DFT results

According to HSE06, Si<sub>3</sub>C (P3m1, #156) (at 15 GPa) has a calculated band gap of 0.00 eV.
According to PBEsol, In<sub>7</sub>As<sub>2</sub>Sb<sub>5</sub> (R3m, #160) (-0.75% uniaxial strain along [11-20]) has a volume of 32.7 Å³ per atom.
According to SOGGA, YInSe<sub>3</sub> (P2<sub>1</sub>/m, #11) (remark: doubtful) has a mean electronic relative permittivity of 7.319 and a long-wavelength refractive index (mean over directions) of 2.705.
At the spline MEAM (force field) level, silicon (Ia-3, #206) (+0.5% biaxial strain in the (110) plane) shows a volume of 17.1 Å³ per atom. Experiment gives unstrained Si (Ia-3) a volume of 18.26 Å³/atom (diffraction).